Calculated properties

With PBEsol, we obtain for IrWO5 [Amm2] (remark: without LO-TO splitting) a highest Γ-point phonon frequency of 952 cm-1. When CeB6 (Pm-3m) is measured, the highest zone-centre phonon is 1271 cm⁻¹ (single crystal, 300 K, Raman scattering). With r²SCAN, we obtain for CeB6 [Pm-3m] (remark: without LO-TO splitting) a highest Γ-point phonon frequency of 1300 cm-1. With PET-MAD-S 1.6+D3(BJ) (machine-learned potential), we obtain for SnSi2O6 [C222] (remark: without LO-TO splitting) a highest Γ-point phonon frequency of 1171 cm-1. Measurements on CdS (F-43m) find a highest zone-centre phonon of 246 cm⁻¹ (film, 4.1 nm, 100 K, in situ resonant Raman). Calculations on wurtzite CdS [P63mc] with PET-MAD-S 1.6 (machine-learned potential) (remark: without LO-TO splitting) yield a highest Γ-point phonon frequency of 301 cm-1. With PBEsol, we obtain for Al1 Ga1 N2 [R-3m, no. 166] (remark: without LO-TO splitting) a highest Γ-point phonon frequency of 683 cm-1. With PBE, we obtain for Al5 Co2 Cu3 [P4/mmm, no. 123] (remark: without LO-TO splitting) a highest Γ-point phonon frequency of 383 cm-1. Calculations on a free-standing 2D crystal of WS2 (tungsten disulfide) (+3% biaxial strain in its plane) with PBE (remark: without LO-TO splitting) yield a highest Γ-point phonon frequency of 410 cm-1. Calculations on Al1 As1 P1 Tl1 [R3m, no. 160] with PET-OMAD-S (machine-learned potential) (remark: without LO-TO splitting) yield a highest Γ-point phonon frequency of 403 cm-1. With PBEsol, we obtain for Li1 Na1 Nb2 O6 [R3, no. 146] (at 4 GPa) (remark: without LO-TO splitting) a highest Γ-point phonon frequency of 909 cm-1. Experiment gives HgS (P3121) a highest zone-centre phonon of 342 cm⁻¹ (Raman and infrared spectroscopy). Calculations on wurtzite mercury sulfide with PBE (remark: without LO-TO splitting) yield a highest Γ-point phonon frequency of 266 cm-1. Calculations on a free-standing 2D crystal of Hf1 S4 Zr1 (+2.4% uniaxial strain along a shortest lattice vector) with PBE (remark: without LO-TO splitting) yield a highest Γ-point phonon frequency of 318 cm-1. When unstrained AlAs (zinc blende, F-43m) is measured, the highest zone-centre phonon is 363 cm⁻¹ (Raman). With WC, we obtain for zinc-blende aluminum arsenide (+1% biaxial strain in the (001) plane, other dimensions held) (remark: without LO-TO splitting) a highest Γ-point phonon frequency of 346 cm-1. Calculations on C8 Si7 Sn1 [Pm, no. 6] with PET-OMAD-S (machine-learned potential) (remark: without LO-TO splitting) yield a highest Γ-point phonon frequency of 901 cm-1. With MACE-MPA-0+D3(BJ) (machine-learned potential), we obtain for Ge1 O8 Si1 Sn2 [I-4, no. 82] (remark: without LO-TO splitting) a highest Γ-point phonon frequency of 839 cm-1. Calculations on Ba2 O6 Sn1 Ti1 [P4/mmm, no. 123] (on the lattice of Pb2TiSnO6) with PBEsol (remark: without LO-TO splitting) yield a highest Γ-point phonon frequency of 752 cm-1. Calculations on Co1 Ni1 Pt2 [I-4m2, no. 119] with SevenNet-l3i5 (machine-learned potential) (remark: without LO-TO splitting) yield a highest Γ-point phonon frequency of 199 cm-1.